Calculated properties

When a (010)-oriented surface of orthorhombic Nb2AsP (No. 44) (6.8 Å thick film) is calculated with PET-MAD-S 1.6 (machine-learned potential), the surface energy is 2.5 J m⁻².
When orthorhombic GaAl5As3P3 (No. 25) is calculated with PBE, the bulk modulus is 74 GPa.
We ran PET-MAD-S 1.6 (machine-learned potential) on a neutral vacant Al site (Vac_{Al}) (next to 4 N) in monoclinic Ga2Al2N3As (No. 8) (32-site supercell, all Δμ = 0 relative to the elemental phases) and found that its defect formation enthalpy ΔHf is 5.1 eV.
When a (010)-oriented surface of orthorhombic SnSiO4 (No. 65) (9.7 Å thick film) is calculated with LDA, the CBM depth below vacuum is 6.1 eV.
When the (10-10) surface of Sc5AlN6 (P31m) (5.4 Å film) is calculated with HSE06, the ionization potential (IP) is 3.6 eV.
When a two-dimensional crystal of orthorhombic NbWS4 (No. 51) (1L nanosheet) is calculated with r2SCAN+D3(BJ), the E_vac − EF is 6.0 eV.
When hcp Al (No. 194) is calculated with LDA, the volume per atom is 16 Å3/atom. In the lab, Al (Fm-3m) shows a volume of 16.60 Å³/atom (diffraction).
We ran LDA on a neutral vacant Br site (Vac_{Br}) in monoclinic CdSbS2Br (No. 12) (30-site supercell, all Δμ = 0 relative to the elemental phases) and found that its defect formation enthalpy ΔHf is 3.0 eV.
When a (11-20)-oriented surface of trigonal Mg2SSe (No. 156) (8.3 Å thick film) is calculated with PW91, the ionization potential (IP) is 6.4 eV.
When LiTiO2 (I41/amd) is calculated with SevenNet-l3i5 (machine-learned potential), the volume per atom is 9 Å3/atom.
When hexagonal CsLiS (No. 194) is calculated with HSE06@PBE, the theoretical direct gap Eg,dir is 3.253 eV.
We ran rSCAN on a two-dimensional crystal of ZrSn2Se5S and found that its me* is 0.56 m_0.
We ran HSE06 on a (100)-oriented surface of rutile GeO2 (No. 136) (4.5 Å thick film) and found that its theoretical VBM–CBM gap is 4.1 eV. In experiments on bulk GeO2 (rutile, P42/mnm), the band gap is 4.6 eV.
We ran PBEsol on InTe (Fm-3m) and found that its a-axis lattice constant is 6.139 Å, its crystallographic density Dx is 6.959 g/cm^3, its nearest-neighbor distance averaged over all atoms is 3.070 Å and its min. internuclear distance is 3.070 Å. In experiments on InTe (Fm-3m), a = 6.177 Å (298 K). In experiments on InTe (I4/mcm), the density is 6.29 g/cm³ (298 K).
We ran PET-OMat-S (machine-learned potential) on HfTiSi2 (Pmc21) and found that its volume per atom is 16 Å3/atom.
When monoclinic Pb2SnGeCl8 (No. 10) is calculated with PBE, the me* is 0.53 m_0.